DFT results

r2SCAN+rVV10 gives triclinic C15H11Cl2N3O2S (space group P-1, no. 2) a volume per atom of 11.4 Å³ per atom.
r²SCAN gives monoclinic Sc3Cu2Zn4 (space group C2/m, no. 12) a volume per atom of 16.4 Å³ per atom.
r²SCAN predicts that monoclinic Ba4SrAg (space group C2/c, no. 15) has a volume per atom of 54.7 Å³ per atom.
r²SCAN gives NbFeAl (space group Amm2) a volume per atom of 14.5 Å³ per atom.
r²SCAN gives cubic strontium yttrium tantalate (space group Fm-3m, no. 225) a volume per atom of 14.5 Å³ per atom. As measured, Sr2YTaO6 (P21/c) has a volume of 14.04 Å³/atom (293 K, diffraction).
r²SCAN predicts that tetragonal RbBiCu2F8 (space group I422, no. 97) has a volume per atom of 14.9 Å³ per atom.
r2SCAN+rVV10 gives triclinic C9H8BrNO2 (space group P-1, no. 2) a volume per atom of 10.0 Å³ per atom. Experiment gives it a volume of 11.08 Å³/atom (296 K, diffraction).
r2SCAN+U+rVV10 predicts that orthorhombic Be2MnBr6 (space group Ibam, no. 72) has a volume per atom of 27.8 Å³ per atom.